{"formula": "WMo", "sg": "Ama2", "xc": "SCAN", "average volume per atom [Å3/atom]": 16}
{"formula": "TiP-type HfP", "sg": "P6₃/mmc", "xc": "MACE-MPA-0 (machine-learned potential)", "lowest q = 0 optical phonon frequency ν_opt (minus sign if imaginary) [cm-1]": 72.69}
{"formula": "Sn₄S₅Se₃", "case": "sheet, in-plane uniaxial ε = +0.5%, ⊥ shortest lattice translation", "xc": "PET-OMAD-S (machine-learned potential)", "strain energy per atom [meV/atom]": 0.192, "uniaxial stress (tension positive) [N/m]": 0.304}
{"formula": "MoNa₂O₄", "sg": "Fd-3m", "measured": "volume 13.50 Å³/atom (298 K, diffraction)", "xc": "GGA-PBE", "average volume per atom [Å3/atom]": 14}
{"formula": "laffittite (HgAgAsS₃)", "measured": "a = 6.643, c = 7.732 Å (X-ray diffraction, on the paper's own axes), density 6.11 g/cm³ (laffittite)", "xc": "r²SCAN", "a-axis length [Å]": 6.697, "cell length b [Å]": 11.35, "unit-cell parameter c [Å]": 7.845, "calculated density [g/cm³]": 5.849, "mean nearest-neighbour distance [Å]": 2.344, "interaxial angle β in the conventional cell [degrees]": 114.0}
{"formula": "NbYO₄", "sg": "P-4m2", "case": "under an applied pressure of 6 GPa", "xc": "revPBE", "remark": "doubtful", "electron effective mass m* [mₑ]": 0.64}
{"formula": "orthorhombic tridymite (SiO₂)", "sg": "C222₁", "case": "+4.5% strain applied along the [010] axis", "measured": "unstrained SiO2 (P42/mnm): optical gap 8.75 eV (single crystal, 290 K, optical absorption threshold)", "xc": "revPBE", "computed lowest direct band-gap energy E_dir [eV]": 5.741}
{"formula": "LaLiCs₂Cl₆", "sg": "P4/mmm", "case": "-3% (001) biaxial strain, out-of-plane dimension fixed", "xc": "GGA-PBE", "mean nearest-neighbour distance [Å]": 2.819, "distance from cesium to the closest atom in its first coordination shell [Å]": 3.680, "longest center-to-vertex distance in the Cs coordination polyhedron [Å]": 3.835}
{"formula": "ε-TaN", "sg": "P-62m", "measured": "Young's modulus 575.65 GPa (ε, 293 K)", "xc": "DFT-LDA", "electronic DOS in a window of about ±0.2 eV centered on the Fermi energy [states/eV per atom]": 0.095, "shear modulus (VRH average) [GPa]": 204.1, "Young's modulus E in the Hill approximation [GPa]": 511.6, "stiffness matrix element C11 [GPa]": 582.3, "stiffness matrix element C12 [GPa]": 237.6, "stiffness matrix element C13 [GPa]": 184.7}
{"formula": "VTiO₄", "sg": "I-4m2", "case": "initial space group Imm2", "xc": "DFT-LDA", "magnetic moment [μ_B/atom]": 0.1}
{"formula": "Al₂Co₃Ni₃", "sg": "P-6m2", "xc": "GGA-PBEsol", "average volume per atom [Å3/atom]": 11}
{"formula": "MoWSSe₃", "sg": "P3m1", "case": "-1% strain applied along the [11-20] axis", "xc": "PBE+D3(BJ)", "a-axis length [Å]": 3.243, "unit-cell parameter c [Å]": 12.60, "calculated density [g/cm³]": 7.986, "mean nearest-neighbour distance [Å]": 2.486, "distance from sulfur to the closest atom in its first coordination shell [Å]": 2.407, "longest center-to-vertex distance in the S coordination polyhedron [Å]": 2.414}
{"formula": "AlGaInN₃", "sg": "Cc", "xc": "GGA-PBE", "computed Eg [eV]": 1.4}
{"formula": "YSc2N3", "sg": "P-3m1", "xc": "MACE-MPA-0+D3(BJ) (machine-learned potential)", "remark": "without LO-TO splitting", "highest phonon wavenumber at q = 0 (without LO–TO splitting) [cm-1]": 645}
{"formula": "TiMnO₂Br₂", "sg": "Pmm2", "xc": "vdW-DF", "largest single-site spin moment (m_max) [μ_B]": 4.464}
{"formula": "Li₈GeO₆", "sg": "R-3", "xc": "GGA-PBEsol", "remark": "doubtful", "hole effective mass (harmonic mean over directions) [mₑ]": 1.407}